Simulation summary

B20 nickel monosilicide (space group P2$_{1}$3) by DFT (PBEsol) -> cell parameter a 4.477 Å, ρ 6.425 g/cm3, mean nearest-neighbour distance 2.347 Å [experimental value: NiSi (orthorhombic, Pnma): density 5.92 g/cm³ (theoretical density)]
K2AuAlI6 (space group P4/mmm), at 4 GPa by DFT (PBE) -> cell parameter a 5.537 Å, cell length c 11.24 Å, ρ 5.127 g/cm3, mean nearest-neighbour distance 2.949 Å, minimum first-shell distance around Al 2.657 Å, distance from Al to its farthest first-shell neighbor 2.768 Å
NiMnS$_{2}$ (space group Fd$\bar{3}$m) by DFT (LDA) -> cell parameter a 9.429 Å, ρ 5.633 g/cm3, mean nearest-neighbour distance 2.344 Å
ordered Zr$_{0.4}$Ti$_{0.6}$N (space group R$\bar{3}$m), (0001) biaxial strain, ε = -1.5% by DFT (PBEsol) -> cell parameter a 3.035 Å, cell length c 38.10 Å, ρ 6.490 g/cm3, mean nearest-neighbour distance 2.139 Å, minimum first-shell distance around N 2.112 Å, distance from N to its farthest first-shell neighbor 2.239 Å
AgNiAlF6 (space group P321) by PBE+U -> cell parameter a 9.014 Å, cell length c 4.813 Å
WAsI (space group P$\bar{6}$m2), at p = 1 GPa by PBE+D3(BJ) -> cell parameter a 3.340 Å, cell length c 12.67 Å, ρ 10.46 g/cm3, mean nearest-neighbour distance 2.669 Å, minimum first-shell distance around I 2.791 Å, distance from I to its farthest first-shell neighbor 2.791 Å
NiAgNa$_{2}$F$_{6}$ (space group P2$_{1}$/c) by PBE+U -> cell parameter a 5.430 Å, cell parameter along the b axis 5.690 Å, cell length c 10.12 Å, β (conventional cell) 122.2 degrees
ordered Sn$_{0.25}$Si$_{0.25}$Ge$_{0.5}$O$_{2}$ (space group P2/m) by DFT (PBE) -> cell parameter a 4.475 Å, cell parameter along the b axis 2.943 Å, cell length c 9.088 Å, ρ 5.827 g/cm3, mean nearest-neighbour distance 1.884 Å, β (conventional cell) 90.24 degrees
Ga$_{3}$InSc$_{2}$N$_{6}$ (space group Pm) by DFT (PBEsol) -> cell parameter a 5.365 Å, cell parameter along the b axis 3.113 Å, cell length c 7.591 Å, ρ 6.522 g/cm3, mean nearest-neighbour distance 2.136 Å, β (conventional cell) 90.06 degrees
TiTaRu2 (space group Fm-3m), at 3 GPa by DFT (PBE) -> cell parameter a 6.230 Å, ρ 11.84 g/cm3, mean nearest-neighbour distance 2.698 Å, minimum first-shell distance around Ti 2.698 Å, distance from Ti to its farthest first-shell neighbor 2.698 Å, ΔV/V$_{0}$ -1.240 %
SnSiGe2 (space group R3m) by DFT (PBEsol) -> cell parameter a 4.121 Å, cell length c 20.26 Å, ρ 4.882 g/cm3, mean nearest-neighbour distance 2.464 Å
GaIn$_{2}$As$_{3}$ (space group Imm2) by DFT (r2SCAN) -> cell parameter a 4.207 Å, cell parameter along the b axis 12.64 Å, cell length c 5.977 Å, ρ 5.478 g/cm3, mean nearest-neighbour distance 2.520 Å
InCo$_{3}$N (space group Pm$\bar{3}$m), treated as non-magnetic by DFT (PBEsol) -> cell parameter a 3.777 Å, ρ 9.416 g/cm3, mean nearest-neighbour distance 2.045 Å [experimental value: InCo3N (Pm-3m): a = 3.854 Å (powder diffraction)]
hexagonal tungsten carbide (space group P$\bar{6}$m2), (0001) biaxial strain, ε = +1% by DFT (PBE) -> cell parameter a 2.954 Å, cell length c 2.840 Å, ρ 15.16 g/cm3, mean nearest-neighbour distance 2.219 Å, minimum first-shell distance around W 2.219 Å, distance from W to its farthest first-shell neighbor 2.219 Å [experimental value: unstrained WC (P-6m2): density 15.6 g/cm³ (ceramic, hot-pressed); unstrained WC (WC type, P-6m2): a = 2.9, c = 2.828 Å]
Ga3P2As (space group P3m1), +1.5% uniaxial strain along [0001] by DFT (LDA) -> cell parameter a 3.851 Å, cell length c 9.602 Å, ρ 4.660 g/cm3, mean nearest-neighbour distance 2.361 Å, minimum first-shell distance around As 2.393 Å, distance from As to its farthest first-shell neighbor 2.443 Å
Co$_{9}$EuGe$_{2}$ (space group I4$_{1}$/amd) by PBE+U -> cell parameter a 9.858 Å, cell length c 6.425 Å
BAlSb$_{2}$ (space group P$\bar{4}$m2), uniaxially strained by +1.2% along [110] by DFT (PBE) -> cell parameter a 4.045 Å, cell length c 5.912 Å, ρ 4.830 g/cm3, mean nearest-neighbour distance 2.448 Å, minimum first-shell distance around B 2.385 Å, distance from B to its farthest first-shell neighbor 2.385 Å
hexagonal NbWTe4 (space group No. 187) by rev-vdW-DF2 -> cell parameter a 3.609 Å, ρ 8.277 g/cm3, mean nearest-neighbour distance 2.770 Å
VTaTi$_{2}$ZrN$_{5}$ (space group Imm2) by DFT (PBE) -> cell parameter a 3.074 Å, cell parameter along the b axis 4.357 Å, cell length c 15.34 Å, ρ 7.902 g/cm3, mean nearest-neighbour distance 2.141 Å, minimum first-shell distance around Ta 2.156 Å
K2TaNbO6 (space group R3m), +3% biaxial strain in the (0001) plane by DFT (PBE) -> cell parameter a 5.883 Å, cell length c 13.86 Å, ρ 5.375 g/cm3, mean nearest-neighbour distance 2.089 Å, minimum first-shell distance around O 1.911 Å, distance from O to its farthest first-shell neighbor 2.208 Å
Al$_{5}$Nb (space group P6$_{3}$22) by DFT (PBE) -> cell parameter a 5.007 Å, cell length c 9.050 Å, ρ 3.850 g/cm3, mean nearest-neighbour distance 2.810 Å, minimum first-shell distance around Al 2.808 Å, distance from Al to its farthest first-shell neighbor 2.914 Å
Cu$_{3}$Co (space group P$\bar{6}$m2) by DFT (PBE) -> cell parameter a 2.525 Å, cell length c 8.425 Å, ρ 8.909 g/cm3, mean nearest-neighbour distance 2.525 Å
Al$_{3}$CuCo$_{2}$Ru$_{2}$ (space group P2/m), (001) biaxial strain, ε = -1.5% by DFT (PBE) -> cell parameter a 5.734 Å, cell parameter along the b axis 2.909 Å, cell length c 6.580 Å, ρ 7.778 g/cm3, mean nearest-neighbour distance 2.503 Å, minimum first-shell distance around Co 2.485 Å
B27 iron monoboride, (001) biaxial strain, ε = -1.6% by DFT (PBEsol) -> cell parameter a 5.271 Å, cell parameter along the b axis 2.892 Å, cell length c 4.024 Å, ρ 7.219 g/cm3, mean nearest-neighbour distance 1.937 Å, minimum first-shell distance around B 1.778 Å [experimental value: FeB (Pnma): a = 5.502, b = 2.948, c = 4.06 Å (300 K, diffraction, on the paper's own axes); unstrained FeB (Pnma): density 6.75 g/cm³]